Calculated properties

sodium bismuth sulfide (I4_1/amd, no. 141); HSE06+D3(BJ); computed band gap Eg: 1.22 eV [experimental value: NaBiS2 (alloy, Fm-3m): band gap = 1.4 eV (nanostructure, optical absorption)]
full-Heusler AlFe2V; r2SCAN meta-GGA; volume per atom: 11.3 A^3/atom